We ran HISS+SOC on a neutral Pb interstitial in SrCaPb2Te4 in P2/m (32-atom cell) and found that its calculated largest Eg near the Fermi energy is 0.708 eV and its calculated electronic gap between occupied and empty levels is 0.708 eV.

When V_Al^× in AlB4N5 in Imm2, No. 44 (50 atoms per supercell) is calculated with DD-r2SCANH, the calculated largest Eg near the Fermi energy is 3.242 eV, the calculated electronic gap between occupied and empty levels is 1.474 eV, the total spin moment per cell is 1 Bohr magnetons and the largest local magnetic moment (spin contribution) is 0.316 Bohr magnetons.

We ran HISS on Te substituting for Se (site 1 of 3) in a sheet of Hf2SSe3 (1 in 18) and found that its calculated largest Eg near the Fermi energy is 1.658 eV and its calculated electronic gap between occupied and empty levels is 1.658 eV.

We ran r2SCAN on Zn_Cd^× (site 1 of 3) in Cd3O7Zn4 in R3m, No. 160 (42 atoms per supercell) and found that its calculated largest Eg near the Fermi energy is 0.383 eV and its calculated electronic gap between occupied and empty levels is 0.383 eV.

We ran r2SCAN+rVV10 on Ca2N3Nb in Cmc21, No. 36 and found that its calculated largest Eg near the Fermi energy is 3.098 eV and its calculated electronic gap between occupied and empty levels is 3.098 eV.

When Na_Sn in cubic BaO3Sn (site fraction 1/8) is calculated with HSE06, the calculated largest Eg near the Fermi energy is 3.026 eV, the calculated electronic gap between occupied and empty levels is 0.065 eV, the total spin moment per cell is 3 Bohr magnetons and the largest local magnetic moment (spin contribution) is 0.294 Bohr magnetons. In the lab, undoped BaO3Sn (cubic perovskite, Pm-3m) shows a band gap of 2.95 eV (single crystal, optical transmission).

We ran r2SCANh+SOC on BiO4P in Cmcm, No. 63 and found that its calculated largest Eg near the Fermi energy is 4.262 eV and its calculated electronic gap between occupied and empty levels is 4.262 eV. Experimentally, BiO4P (phase not stated) has a band gap of 4.2 eV (approximate value).

When V_H^× (site 3 of 3) in CaH4KRb in I4mm, No. 107 (35 atoms per supercell) is calculated with SCAN+rVV10, the calculated largest Eg near the Fermi energy is 2.392 eV and the calculated electronic gap between occupied and empty levels is 1.145 eV.

We ran PBEsol on Ge_P (next to 3 P and 1 Ru) in alpha-P4Ru (site fraction 1/24) and found that its calculated largest Eg near the Fermi energy is 0.350 eV and its calculated electronic gap between occupied and empty levels is 0.000 eV. Experimentally, undoped P4Ru (r, CdP4 type, P21/c) has a band gap of 0.38 eV (powder, 300 to 500 K, thermal gap, twice the resistivity activation energy, resistivity vs temperature).

We ran r2SCAN+D3(BJ)-ATM on an atomically thin sheet of S2SnZn and found that its calculated largest Eg near the Fermi energy is 2.112 eV and its calculated electronic gap between occupied and empty levels is 2.112 eV.

We ran LDA on Al2PN in Cm and found that its calculated largest Eg near the Fermi energy is 2.135 eV and its calculated electronic gap between occupied and empty levels is 2.135 eV.

When Fe substituting for Si in alpha-cristobalite SiO2 in P41212 (25% Fe) is calculated with DSH (remark: doubtful), the calculated largest Eg near the Fermi energy is 5.064 eV. As measured, undoped SiO2 (amorphous, fused silica) has a band gap of 8.7 eV.

When LaO8P2Ti in C2, No. 5 is calculated with HISS (remark: doubtful), the calculated largest Eg near the Fermi energy is 4.716 eV.

We ran TASK on In2S3 in Cm and found that its calculated largest Eg near the Fermi energy is 2.108 eV and its calculated electronic gap between occupied and empty levels is 2.108 eV. Measurements on In2S3 (β, I41/amd) find a band gap of 2.0 eV.

We ran HSE06 on Fe_Ni in NiO5Se2 in C2/c, No. 15 (site fraction 1/4) (remark: doubtful) and found that its calculated largest Eg near the Fermi energy is 3.005 eV.

When F6PdTl2 in P-3m1, No. 164 is calculated with HSE06, the calculated largest Eg near the Fermi energy is 3.680 eV and the calculated electronic gap between occupied and empty levels is 3.680 eV.